Computed values

## Au2CuInBi [P3m1]
PW91 results
computed band gap: 0.0 eV

## NaZnCO3F [P-6m2], at 2 GPa
mBJ results
computed band gap: 6.1 eV

## ZnZrF6 [Fm-3m], in the NiZrF6 lattice
hybrid DFT (HSE06) results
computed band gap: 8.8 eV

## Mo4SeTe7 [P3m1]
hybrid DFT (HSE06) results
computed band gap: 0.7 eV

## ScGaN2 [P3m1]
hybrid DFT (HSE06) results
computed band gap: 3.5 eV

## Hg2Mg2SeSTe2 [Pmm2]
HSE06+D3(BJ) results
computed band gap: 1.3 eV

## Mg2SSe [P4/mmm], uniaxial strain ε = -1.5% along [110]
GW (G0W0@PBE) results
computed band gap: 3.4 eV

## VPtSe4 [C2/m], (100)-plane biaxial strain: -2.4%
optB88-vdW results
computed band gap: 0.0 eV

## SnSi5C4Ge2 [Cm], (010)-plane biaxial strain: +1.5%
DFT (r2SCAN) results
computed band gap: 0.0 eV

## KLaZr2O6 [Fm-3m]
HSEsol results
computed band gap: 4.3 eV

## K5LiSe3 [P-62m]
DFT (PBEsol) results
computed band gap: 1.4 eV

## Zn2GaAl3O8 [Cm], (001)-plane biaxial strain: +1.5%
HSE06@PBE results
computed band gap: 3.9 eV

## thortveitite-type In2Ge2O7, at 10 GPa
GW (G0W0@PBE) results
computed band gap: 3.9 eV
expt.: In2Ge2O7 (C2/m) at ambient pressure: band gap = 4.43 eV

## Si7C3 [R3m]
revTPSS results
computed band gap: 0.0 eV

## YSc4N5 [I4/m], +2% (110) biaxial strain, out-of-plane dimension fixed
hybrid DFT (HSE06) results
computed band gap: 0.9 eV

## 4H-ZnS, (0001)-plane biaxial strain: +1.6%
GW (G0W0@PBE) results
computed band gap: 2.9 eV
expt.: unstrained ZnS (4H, P63mc): band gap = 3.85 eV

## Rb2PtCl6 [Fm-3m], in the K2PtCl6 lattice
PBE0@PBE results
computed band gap: 3.9 eV

## PbSi5C5Sn [P3m1], at 4 GPa
rev-vdW-DF2 results
computed band gap: 0.0 eV

## Ge7Si5 [Cm], sheared by +3% between the [001] and [010] axes
mBJ results
computed band gap: 0.7 eV

## rock-salt CdS
HSEsol results
computed band gap: 1.1 eV
expt.: CdS (phase not stated): band gap = 2.4 eV (bulk crystal)

## Ge2SSe, two-dimensional structure, -1.2% in-plane biaxial strain
HSE06@PBE results
computed band gap: 1.6 eV

## HfSSe [P3m1]
PBE+D3(BJ) results
computed band gap: 0.5 eV

## HfZr2TiN4 [Pmm2], +2% [100] uniaxial strain, lateral dimensions fixed
DFT (PBE) results
computed band gap: 0.0 eV

## WMoS2Se2 [Pm], uniaxial strain ε = +1.5% along [100]
PBE0 results
computed band gap: 2.0 eV
expt.: WMoS2Se2 (alloy, P63/mmc): optical gap = 1.74 eV (nanostructure, UV-Vis absorbance)

## Sr2CaO3 [P-3m1], +2.4% (0001) biaxial strain, out-of-plane dimension fixed
HSEsol results
computed band gap: 4.7 eV

## Ta3NbN4O4 [Cm], (001)-plane biaxial strain: +2%
HSE06@PBE results
computed band gap: 3.3 eV

## BiO2 [P42/mnm], +3.6% uniaxial strain along [001], other dimensions held
DFT (PBEsol) results
computed band gap: 0.0 eV
expt.: unstrained BiO2 (monoclinic, C2/c): optical gap = 2.0 eV (powder, UV-Vis diffuse reflectance)

## CaBiS2F [P4/nmm]
PBE0@PBE results
remark: doubtful: the k-points may have missed a band edge, or a crossing of bands
computed band gap: 1.8 eV

## Ge3Si [P-4m2], (100)-plane biaxial strain: -1%
HSEsol results
computed band gap: 0.8 eV

## Ag2AlGaSe4 [I-4]
PBE0@PBE results
computed band gap: 2.3 eV

## TiAsCl [P3m1], (0001)-plane biaxial strain: +1%
GW (G0W0@PBE) results
computed band gap: 1.0 eV

## In4Te2SeS [P3m1], (0001)-plane biaxial strain: -1.5%
DFT (LDA) results
remark: doubtful: the gap is so narrow that the bands may be crossed or inverted
computed band gap: 0.1 eV